Task: estimate the HSE06 hybrid DFT result for InBi16GdAs6Te18 in P1.
Answer: computed band gap 0.55 eV

Q: What does HSE06 hybrid DFT give for zinc titanium nitride (ZnTiN2) in Pmc21?
A: The computed band gap is 2.24 eV.

Task: estimate the HSE06 hybrid DFT result for TiCu2BaS4 in P3121.
Answer: computed band gap 2.28 eV

Task: estimate the r2SCAN+rVV10 result for In2Mg13Ag4GeTe20 in I-4.
Answer: computed band gap 0.65 eV

Task: estimate the r2SCAN meta-GGA result for Bi6Pb3Ca3Te16 in R-3m.
Answer: computed band gap 0.00 eV

Task: estimate the HSE06 hybrid DFT result for AgZn2InSe4 in I-42m.
Answer: computed band gap 1.49 eV

Task: estimate the HSE06+D3 result for chalcopyrite BeSiAs2 in I-42d.
Answer: computed band gap 1.56 eV

Task: estimate the HSE06 hybrid DFT result for germania (GeO2) in C2/c.
Answer: computed band gap 5.40 eV
In experiments on GeO2 (rutile, P42/mnm), the band gap is 4.68 eV (10 K, optical absorption).

Task: estimate the r2SCAN+rVV10 result for VRuO2F6 in P1.
Answer: computed band gap 1.08 eV

Task: estimate the HSE06 hybrid DFT result for TcCu7Bi7NaO8Se8 in Pm.
Answer: computed band gap 0.00 eV

Q: What does DFT (PBEsol) give for BiRaCsTeO6 in P42/mmc?
A: The computed band gap is 1.06 eV.

Task: estimate the G0W0 with spin-orbit coupling result for Mo2Fr2O7 in P-1.
Answer: computed band gap 7.05 eV

Q: What does an optimally tuned hybrid with spin-orbit coupling give for Bi4Sr3Sb2O18 in P321?
A: The computed band gap is 3.71 eV.

Q: What does r2SCAN+rVV10 give for AgLaTe2 in P21/c?
A: The computed band gap is 0.97 eV.

Q: What does r2SCAN meta-GGA give for Ti12Zr5PtPb18O54 in Pm?
A: The computed band gap is 2.35 eV.

Task: estimate the HSE06 hybrid DFT result for cadmium metagermanate ilmenite.
Answer: computed band gap 3.38 eV

Q: What does an optimally tuned hybrid give for MgLi2O2 in P-3m1?
A: The computed band gap is 8.50 eV.

Q: What does HSE06 hybrid DFT give for MgCaBa3Si2N6 in P-1?
A: The computed band gap is 2.82 eV.

Task: estimate the DD-r2SCANH with spin-orbit coupling result for alpha-stannous tungstate.
Answer: computed band gap 2.33 eV
When it is measured, the band gap is 1.7 eV (α (orthorhombic), indirect, approximate).

Task: estimate the r2SCAN meta-GGA result for pyrite platinum diphosphide.
Answer: computed band gap 1.32 eV

Task: estimate the HSE06 hybrid DFT result for TiSi2O6 in Pbca.
Answer: computed band gap 5.19 eV

Task: estimate the r2SCAN meta-GGA result for Ir2Sn3Ge in R3m.
Answer: computed band gap 0.00 eV

Q: What does HSE06 hybrid DFT give for AlGaNi2Si in P3m1?
A: The computed band gap is 0.00 eV.

Task: estimate the HSE06 hybrid DFT result for Rb2ZnBeFeTe4 in I222.
Answer: computed band gap 2.53 eV

Q: What does HSE06 with spin-orbit coupling give for thallium bismuth sulfide (TlBiS2) in R-3m?
A: The computed band gap is 0.26 eV.
Experimentally, it has a band gap of 0.4 eV.

Task: estimate the HSE06 hybrid DFT result for CdYCsS3 in Cmcm.
Answer: computed band gap 3.77 eV

Q: What does r2SCAN meta-GGA give for Sn2Zn2MgRb2S8 in C2?
A: The computed band gap is 1.91 eV.

Q: What does r2SCAN meta-GGA give for Sc7Ta8N16 in P-3m1?
A: The computed band gap is 0.00 eV.

Q: What does r2SCAN+rVV10 give for Zr2HfGe3Sb2Te in P4/nmm?
A: The computed band gap is 0.00 eV.

Task: estimate the HSE06 with spin-orbit coupling result for CuAu-I ordered In0.5Ga0.5As in P-4m2.
Answer: computed band gap 0.58 eV
Experimentally, In0.5Ga0.5As (alloy) has a band gap of 0.8 eV (polycrystal, 100 K, direct, n = 5e16 to 2.5e18 cm-3, photoconductivity).

Q: What does HSE06 hybrid DFT give for ReScMgN4 in Imma?
A: The computed band gap is 2.63 eV.

Task: estimate the HSE06 hybrid DFT result for In2Ge2S5 in Pna21.
Answer: computed band gap 2.52 eV